Simulation summary

Se1 Te2 in C2; HSE03; computed minimum vertical band gap 0.404 eV
Al1 As3 Ga1 In1 in Imm2; PBE (remark: without LO-TO splitting); top zone-centre optical mode 349 cm^-1
HfZrSe2Te2 in P2/m; rev-vdW-DF2; density of states N(E) averaged over approximately EF ± 0.2 eV 0.134 states/eV per atom
BiAs (bismuth arsenide) in R3m, (11-20) surface plane, film thickness 12.6 Å; PBEsol; mean nearest-neighbour distance 2.783 Å; separation of the film's two opposite outermost atomic planes 10.67 Å; minimum atomic pair distance r_min 2.756 Å
Ge4SnC3 in P3m1, neutral Sn vacancy, 32-atom cell; PBEsol (remark: doubtful); density of states N(E) averaged over approximately EF ± 0.4 eV 0.208 states/eV per atom
SnSi7 in P3m1, neutral Sn vacancy, 32-atom cell, Sn-rich; SevenNet-0 (machine-learned potential); defect formation energy 1.29 eV
C2 Na2 Pd1 in P-3m1, P dopant on a C site (P_C), on 1 of 12 sublattice sites; r²SCAN; lattice parameter along the a axis 4.478 Å; c lattice constant 5.339 Å; average distance from the dopant atom to the nearest neighboring atom 1.590 Å; volumetric strain based on volume per atom 3.781 %
F1 P1 Pb2(11-20) surface in R-3m, film thickness 4.2 Å; PET-MAD-S 1.6 (machine-learned potential); specific surface energy 0.29 J/m2
CdSiAs2 in R3m; PBE (remark: doubtful: it includes the strain energy of another functional's geometry); E_f 0.04 eV atom⁻¹ [observed: CdSiAs2 (I-42d): formation enthalpy -74.5 kJ/mol]
Mn1 Pt1 S4 in P2/m, sheet, 2-layer stack; rev-vdW-DF2; maximum local spin moment 2.891 μ_B
AlN, (110) film, about 9 Å thick, with Ga for the outermost Al; PBE+D3; VBM depth below vacuum 4.57 eV
In2PSb in P-4m2; PBE (remark: doubtful); C44 29.24 GPa; Poisson's ratio (Hill) 0.298; empirical-model Hv 3.235 GPa
Ge4 Ni4 Pd3 Si1 in Fmm2, Zn dopant on a Pd site (Zn_Pd) (site 1 of 2), on 1 of 6 sublattice sites; r²SCAN; substitution energy E_sub 0.78 eV
Ir3 O8 Ru1(010) surface in Cmmm, film thickness 9.5 Å; PBEsol; mean nearest-neighbour distance 1.943 Å; separation of the film's two opposite outermost atomic planes 8.704 Å; minimum atomic pair distance r_min 1.900 Å
Nb2 S5(100) surface in C2, film thickness 15.6 Å; r²SCAN; electron affinity 5.73 eV
monoclinic ZrO2 in P21/c, (001) surface, 7.8 Å film; PBE; computed energy gap 3.94 eV [observed: bulk ZrO2 (P21/c): band gap 5.5 eV]
B1 In1 N1 Sb1(11-20) surface in R3m, film thickness 3.6 Å; PET-MAD-S 1.6 (machine-learned potential); specific surface energy 0.45 J/m2
Ge3 Si2 Sn1 in P3m1; LDA; computed energy gap 0.00 eV
Ge1 Pt1 Zr1(110) surface in F-43m, film thickness 6.5 Å; WC; computed energy gap 0.00 eV
As2 Ge3 P4 Si3 in Cm; PBE+D3(BJ); conduction-band effective mass 0.30 m_e
In4 N1 P3 in P-43m; PBE; crystallographic density Dx 4.997 g/cm³; mean nearest-neighbour distance 2.380 Å; lattice parameter along the a axis 5.730 Å; average nearest-neighbor distance around P (CN = 4) 2.558 Å; average nearest-neighbor distance around N (CN = 4) 2.273 Å
Ag1 Au4 Cu1 Sn6 in P3m1; r²SCAN; volume 22.3 Å³/atom
Al2 Cu1 Ru1 in Cmme; r²SCAN; density of states N(E) averaged over approximately EF ± 0.2 eV 0.458 states/eV per atom
Ni2 Pd1 in P-3m1; r²SCAN; net spin moment 0.64 μB per atom
LiBiO3 (lithium bismuthate) in R-3c, (11-20) surface plane, film thickness 8.2 Å; r²SCAN; electron affinity 7.19 eV
K2 Mo1 O6 Ru1 in P4/mmm, neutral K vacancy (V_K), relative to the pure elements, supercell of 30 atoms; PBE; defect formation energy 2.79 eV
PdCrSb2, (10-10) film, about 7 Å thick, with P for the outermost Sb; AM05; density of states N(E) averaged over approximately EF ± 0.2 eV 0.639 states/eV per atom; spin polarization around the Fermi energy 17.15 %; maximum local spin moment 2.954 μ_B
Ni2 Pd1 Pt1 Si4 in Pm, Co dopant on a Pt site (Co_Pt), on 1 of 4 sublattice sites; PBE; density of states N(E) averaged over approximately EF ± 0.4 eV 0.298 states/eV per atom
Ru1 Se1 Te1 in Pmn2_1; RPBE; conduction-band effective mass 0.75 m_e
ordered Ga0.25Al0.75Sb0.25As0.75 in Pm; r²SCAN; volume 24.4 Å³/atom
WAsBr in P63mc, sheet, 3 layers; r2SCAN+D3(BJ); mean nearest-neighbour distance 2.572 Å; vertical height h between the lowest and highest atoms 17.13 Å; mean interlayer distance 6.805 Å
V2MoRu in Fm-3m; r²SCAN; volume 13.8 Å³/atom